Computed values

[DFT (PBEsol)] tetragonal Rb2CdCl4 (space group I4/mmm, tetragonal), (100) facet, 10.4 Å thin film: electron affinity χ = 3.00 eV
[r2SCAN+rVV10] AlGaTe2, Pb replacing Ga in a sheet, 20% Pb-doped (remark: doubtful): electron affinity χ = 4.15 eV
[DFT-LDA] tetragonal InAlP2 (space group P-4m2, tetragonal), (100) facet, 18.0 Å thin film: electron affinity χ = 4.43 eV
[PBE+D3(BJ)] monoclinic LuVAs2Cl2 (space group Pm, monoclinic), two-dimensional structure, 1L nanosheet (remark: doubtful): electron affinity χ = 4.90 eV
[DFT (PBE)] rhombohedral CaInAlO4 (space group R3m, rhombohedral), (11-20) facet, 8.5 Å thin film: electron affinity χ = 2.91 eV
[vdW-DF-cx] monoclinic MgZnO2 (space group C2/m, monoclinic), (010) facet, 4.5 Å thin film: electron affinity χ = 3.81 eV
[HSE03] MgSnN2 (space group P3m1), (11-20) surface, 5.2 Å film: electron affinity χ = 4.78 eV
[HSE06@PBE] trigonal GaAl2P3 (space group P3m1, trigonal), (11-20) facet, 9.6 Å thin film: electron affinity χ = 4.39 eV
[HSE03] Tl2O (space group R-3m), sheet, 1 layer: electron affinity χ = 3.82 eV
[DFT (PBEsol)] hexagonal La2O3 (space group P-3m1, trigonal), (0001) facet, 18.1 Å thin film: electron affinity χ = 1.61 eV; vs measured: La2O3 (P-3m1): electron affinity = 1.9 eV
[r2SCAN meta-GGA] monoclinic In5P2AsSb2 (space group Cm, monoclinic), (010) facet, 4.4 Å thin film: electron affinity χ = 3.53 eV
[rev-vdW-DF2] alpha-PbO, two-dimensional structure, 4-layer slab: electron affinity χ = 2.80 eV
[DFT-LDA] monoclinic HfO2, (001) facet, 10.6 Å thin film: electron affinity χ = 3.57 eV; vs measured: HfO2 (phase not stated): electron affinity = 2.5 eV
[DFT (PBE)] La2NiSnO6 (space group P21/c), (010) surface, 5.8 Å film: electron affinity χ = 3.84 eV
[DFT (PBEsol)] trigonal ZrAsBr (space group P3m1, trigonal), two-dimensional structure, 3-layer slab (remark: doubtful): electron affinity χ = 5.73 eV
[DFT (PBE)] ZrO2, thin (100)-oriented layer, ~9 Å thick: electron affinity χ = 2.16 eV
[HSE06 hybrid DFT] In2PAs (space group R3m), (11-20) surface, 6.4 Å film: electron affinity χ = 4.26 eV
[HSE06@PBE] As2S3, sheet: electron affinity χ = 3.05 eV
[HSE06@PBE] wurtzite GaN (space group P6_3mc, hexagonal), (10-10) facet, 5.6 Å thin film: electron affinity χ = 3.65 eV; vs measured: electron affinity = 4.06 eV ((10-10) face, scanning tunnelling spectroscopy in vacuum)
[SCAN] trigonal Hg2SSe (space group P3m1, trigonal), (11-20) facet, 8.5 Å thin film: electron affinity χ = 4.68 eV
[optB88-vdW] SnGeHf2O6, Zr substituting for Hf in a sheet, 1 in 6 (remark: doubtful): electron affinity χ = 2.75 eV
[DFT (PBEsol)] SnSiO4 (space group C2221), (110) surface, 15.3 Å film: electron affinity χ = 5.77 eV
[DFT (PBE)] Ge3C (space group P63mc), (11-20) surface, 9.1 Å film: electron affinity χ = 4.13 eV
[DFT-LDA] rhombohedral Ag2Cu3Cl4Br (space group R3m, rhombohedral), (11-20) facet, 5.9 Å thin film: electron affinity χ = 4.52 eV
[rSCAN] monoclinic Hf3ZrS4Se4 (space group Pm, monoclinic), two-dimensional structure, 2-layer slab: electron affinity χ = 5.30 eV
[revPBE] orthorhombic Ta2O5 (space group Pmmn, orthorhombic), (010) facet, 13.1 Å thin film: electron affinity χ = 4.59 eV; vs measured: Ta2O5 (phase not stated): electron affinity = 3.2 eV
[rev-vdW-DF2] hexagonal CaCuP (space group P6_3/mmc, hexagonal), (11-20) facet, 8.1 Å thin film: electron affinity χ = 3.24 eV
[DFT-LDA] Bi4Sb2Te9 (space group C2/m), sheet, 2 layers: electron affinity χ = 4.75 eV
[DFT-LDA] monoclinic Sn5S9Se (space group Cm, monoclinic), two-dimensional structure, 1L nanosheet (remark: doubtful): electron affinity χ = 5.42 eV
[RPBE] rhombohedral GaAlP2 (space group R3m, rhombohedral), (11-20) facet, 5.8 Å thin film: electron affinity χ = 5.00 eV
[DFT (PBEsol)] Pb4SnSe4Te (space group R3m), (11-20) surface, 6.5 Å film: electron affinity χ = 4.07 eV
[HSE06@PBE] tetragonal BaHCl (space group P4/nmm, tetragonal), (100) facet, 8.7 Å thin film: electron affinity χ = 0.95 eV